Simulation summary

| Compound | Symmetry | System | Method | Remark | Calculated energy gap [eV] | measured |
|---|---|---|---|---|---|---|
| tetragonal K2TaNbO6 | P4/mmm | at a pressure of 8 GPa | DFT (PBEsol) | - | 1.64 | KTa0.5Nb0.5O3 (alloy) at ambient pressure: band gap 3.6 eV |
| orthorhombic Hf2TiTaSi4 | Pmmm | at a pressure of 12 GPa | r2SCAN meta-GGA | - | 0.00 | - |
| cubic Sr2SnTiO6 | Fm-3m | uniaxially strained by +1.2% along [110] | DFT (PBEsol) | - | 3.13 | - |
| tetragonal SrAg2As2 | I4/mmm | - | DFT (PBE) | - | 0.00 | - |
| rock-salt magnesium selenide | Fm-3m | - | rSCAN | - | 2.40 | MgSe (zinc blende, F-43m): band gap 4.05 eV (300 K) |
| TaMoSe4 | - | two-dimensional crystal, uniaxial strain ε_yy = +2%, y in-plane and ⊥ shortest lattice vector | DFT (PBEsol) | - | 0.00 | - |
| In2Al5PAs6 | Cm | +3.6% shear strain between [100] and [010] | r2SCAN+D3(BJ) | - | 1.53 | - |
| HfTi2VS8 | Pmmm | -1% biaxial strain in the (100) plane | DFT (PBE) | - | 0.00 | - |
| Ag3Zn3Sn2 | Pm | - | r2SCAN+rVV10 | - | 0.00 | - |
| monoclinic GaInO3 | - | - | r2SCAN meta-GGA | - | 2.02 | band gap 3.3 eV (β-Ga2O3 type, approximate) |
| hexagonal Rb4PCl | P-6m2 | - | r2SCAN meta-GGA | - | 0.50 | - |
| NaAuO | Cmme | on the lattice of InAuO | DFT (PBE) | - | 1.53 | - |
| molybdenum disulfide (MoS2) | - | two-dimensional crystal, under an in-plane biaxial strain of -2.4% | non-SCC DFTB+LJ (tight binding) | - | 1.88 | - |
| monoclinic TaNb5AsP5 | Cm | - | rSCAN | - | 0.00 | - |
| monoclinic GeSi2O6 | C2 | - | HSE06@PBE | - | 6.48 | - |
| HfSi5N8 | Pm | +3.6% biaxial strain in the (001) plane, other dimensions held | HSE06@PBE | - | 4.15 | - |
| monoclinic silicon diselenide (SiSe2) | P21/c | - | HSE06 hybrid DFT | - | 2.95 | SiSe2 (phase not stated): band gap 2.4 eV |
| rhombohedral Mn2HfTiO6 | R3 | (0001) biaxial strain, ε = +1% | DFT-LDA | - | 0.72 | - |
| tetragonal HfZr3Se8 | P-4m2 | - | HSE06@PBE | doubtful: the step to a band edge, which was taken from another method's bands, may not hold here | 1.08 | - |
| Ga3AlN2P2 | Cmm2 | +3.6% biaxial strain in the (001) plane, other dimensions held | PW91 | - | 0.00 | - |
| Sn3GeSi2N8 | Pm | +1.5% biaxial strain in the (001) plane | DFT (PBEsol) | - | 1.31 | - |
| rhombohedral MgZn4O5 | R3m | at a pressure of 20 GPa | DFT (PBEsol) | - | 1.06 | Mg0.2Zn0.8O (wurtzite, P63mc): band gap 3.58 eV (film, 300 K, UV-Vis transmittance and reflectance) |
| orthorhombic TiTaSi | Pnma | lattice fixed to that of HfTaSi | DFT (PBEsol) | - | 0.00 | - |
| trigonal Ge2SbGaTe5 | P3m1 | (0001) biaxial strain, ε = -1.5% | DFT (PBEsol) | - | 0.00 | - |
| monoclinic YScTa2O8 | P2 | (001) biaxial strain, ε = -1.6% | HSEsol | - | 5.75 | - |
| orthorhombic KAgAlF5 | Pmmm | - | r2SCANh | - | 4.79 | - |
| rhombohedral ZnB2ZrO6 | R-3 | - | DFT (PBEsol) | - | 3.97 | - |
| orthorhombic Sr2SnZrO6 | Pmm2 | at a pressure of 8 GPa | DFT (PBEsol) | - | 3.17 | - |
| Sn5Se2Te3 | R-3m | +2.4% uniaxial strain along [0001] | HSEsol | - | 0.00 | - |
| monoclinic Al4N3F3 | C2 | - | DFT (PBEsol) | - | 2.78 | - |
| tetragonal InSnTe2 | P4/mmm | (001) biaxial strain, ε = -0.5% | WC | - | 0.00 | - |
| trigonal BiSb5Te6 | P3m1 | +1% [11-20] uniaxial strain, lateral dimensions fixed | DFT-LDA | doubtful: the gap is so narrow that the bands may be crossed or inverted | 0.07 | - |